Simulation summary

GGA-PBE predicts that Fe4Pd7Cu17 [P4/mmm, no. 123] has a highest spin moment of any atom of 2.850 Bohr magnetons.
SevenNet-l3i5 (machine-learned potential) gives CsPbCl3 (caesium lead chloride) [R3m, no. 160] ((0001) in-plane biaxial strain of +0.5%) (remark: without LO-TO splitting) a highest optical phonon frequency at Γ of 112 cm⁻¹.
MACE-MPA-0+D3(BJ) (machine-learned potential) predicts that BaPbTi2O6 [Amm2, no. 38] has a ΔHf of -2.92 eV atom⁻¹.
SCAN predicts that NbTa [Pm-3m, no. 221] has an average DOS within approximately ±0.2 eV of the Fermi level of 1.371 states/eV per atom and an avg. Fermi velocity vF of 5.875 10⁵ m/s.
GGA-PBEsol predicts that Mg5S3Se2 [I-4m2, no. 119] has a volume of 23.9 Å³ per atom.
PBE+D3(BJ) gives a 2D form of InTe (indium(II) telluride) an average in-plane Young's modulus of the sheet of 43.80 N/m.
PBE+D3 predicts that GeC (germanium carbide) [R-3m, no. 166] (at p = 6 GPa) has a calculated lowest direct bandgap of 0.571 eV.
GGA-PBEsol predicts that InGaO3 [R32, no. 155] ((0001) in-plane biaxial strain of +2%) has a volume of 11.5 Å³ per atom. Experimentally, unstrained InGaO3 (P63/mmc) has a volume of 11.42 Å³/atom (diffraction).
PET-MAD-S 1.6 (machine-learned potential) gives baddeleyite-type hafnium(IV) oxide a volume of 11.6 Å³ per atom. In experiments on it, the volume is 11.53 Å³/atom (diffraction).
GGA-PBE gives Hf2Zr3TaN6 [P3m1] an average DOS within approximately ±0.4 eV of the Fermi level of 0.292 states/eV per atom.
GGA-PBEsol predicts that CaPd2Si2 [I4/mmm] has a ΔHf of -0.84 eV atom⁻¹.
GGA-PBE gives La3YO6 [R-3, no. 148] (biaxially strained by -3% in the (0001) plane, cell otherwise fixed) a mean biaxial stress (tension positive) of -8.884 GPa.
revPBE predicts that W8CoPtSi2 [P422, no. 89] (remark: doubtful: it includes the strain energy of another functional's geometry) has a ΔHf of -0.04 eV atom⁻¹.
GGA-PBE gives Zn2SeTe [P3m1, no. 156] an electron effective mass m* of 0.08 m₀.
r2SCAN+D3(BJ) predicts that MgSn5O6 [P4mm, no. 99] ((001) in-plane biaxial strain of -1.5%) (remark: doubtful) has a directionally averaged hole effective mass (harmonic mean) of 1.046 m₀.
GGA-PBEsol gives Na3Cl2Br [I4/mmm] (+2% biaxial strain in the (110) plane) a lowest Γ-point phonon frequency excluding acoustic modes (imaginary reported as negative) of 57.40 cm⁻¹, an average electronic part of the relative permittivity of 2.660 and an orientationally averaged refractive index in the long-wavelength limit of 1.631.
PBE+U gives CsCaVF6 [Imma, no. 74] a highest spin moment of any atom of 1.890 Bohr magnetons.
GGA-PBEsol gives SrAl2SnO6 [I-42m] a volume of 10.3 Å³ per atom.
GFN1-xTB (tight binding) predicts that Sn2Si3Ge5 [Imm2] (-2% biaxial strain in the (001) plane) has a volume of 24.4 Å³ per atom.
HSE06@PBE predicts that cubic LaAlO3 [Pm-3m] (+1% biaxial strain in the (111) plane) has a calculated lowest direct bandgap of 5.250 eV. In experiments on unstrained LaAlO3 (perovskite, R-3c), the band gap is 5.6 eV.
Vashishta (force field) gives InP (indium monophosphide) (ε_[110] = -2.25%, uniaxial) a strain energy of 3.415 meV/atom and a uniaxial tensile stress (negative in compression) of -1.917 GPa.
GGA-PBE predicts that wurtzite aluminium antimonide ((11-20) in-plane biaxial strain of +0.5%) (remark: doubtful) has an average electronic part of the relative permittivity of 11.88 and an orientationally averaged refractive index in the long-wavelength limit of 3.447. Experimentally, unstrained AlSb (F-43m) has a refractive index of 3.2 (optical region). Experimentally, unstrained AlSb (zincblende, F-43m) has an electronic permittivity of 10.24 (from refractive index).
LAK gives Sn4Ge2SeTe5 [P3m1, no. 156] (biaxially strained by +3% in the (0001) plane, cell otherwise fixed) a calculated lowest direct bandgap of 0.656 eV.
GGA-PBEsol predicts that NaCl (common salt) (ε_[111] = -1.5%, uniaxial) has a lowest Γ-point phonon frequency excluding acoustic modes (imaginary reported as negative) of 170.9 cm⁻¹, an average electronic part of the relative permittivity of 2.575, an orientationally averaged refractive index in the long-wavelength limit of 1.605 and a double refraction (ne − no) of -0.003. When unstrained NaCl (Fm-3m) is measured, the electronic permittivity is 2.32 (squared refractive index extrapolated from visible to infinite wavelength). When unstrained NaCl (rocksalt, Fm-3m) is measured, the refractive index is 1.544 (white light).
GGA-PBEsol gives α-aluminium trifluoride an a-axis length of 4.946 Å, a c lattice constant of 12.51 Å, a density of 3.157 g/cc and a mean nearest-neighbor separation of 1.808 Å. Measurements on AlF3 (R-3c) find a = 4.925, c = 12.448 Å (VF3 type) and a density of 3.1 g/cm³ (trigonal).
GGA-PBEsol predicts that corundum divanadium trioxide (at p = 15 GPa) has a density of states at the Fermi level of 0.308 states/eV per atom and a spin polarization near the Fermi level of 1.22 %.
LDA predicts that ScZr3Si4 [Imm2, no. 44] (biaxially strained by +3% in the (001) plane, cell otherwise fixed) has an average DOS within approximately ±0.2 eV of the Fermi level of 0.508 states/eV per atom.
GLLB-SC predicts that CdZnSSe [P3m1, no. 156] ((0001) in-plane biaxial strain of +0.5%) has a calculated band-gap energy of 2.14 eV. Measurements on Cd0.5Zn0.5S0.5Se0.5 (wurtzite, P63mc) find a band gap of 2.43 eV (film, 300 K, optical transmission).
GGA-PBE gives ScZnSi [P-6m2, no. 187] a density of 4.628 g/cc, a mean nearest-neighbor separation of 2.581 Å, an a-axis length of 4.179 Å, a c lattice constant of 3.284 Å and an average distance from the Zn site to its 3 nearest neighbors of 2.413 Å.
GGA-PBEsol predicts that CoNiSi2 [Pmc21, no. 26] ((001) in-plane biaxial strain of -0.8%) has an average DOS within approximately ±0.2 eV of the Fermi level of 0.338 states/eV per atom, a strain energy of 1.395 meV/atom and a mean biaxial stress (tension positive) of -2.169 GPa.
PET-MAD-S 1.6 (machine-learned potential) predicts that Ge5Si3 [Cm] (+3% biaxial strain in the (001) plane, other dimensions held) has a strain energy of 20.46 meV/atom and a mean biaxial stress (tension positive) of 4.673 GPa.
GGA-PBEsol predicts that CuMn2SbSe4 [Cm, no. 8] has a density of 5.455 g/cc, a mean nearest-neighbor separation of 2.440 Å, an a-axis length of 13.82 Å, a lattice constant b of 4.088 Å, a c lattice constant of 6.590 Å and an interaxial angle β in the conventional cell of 92.81 degrees.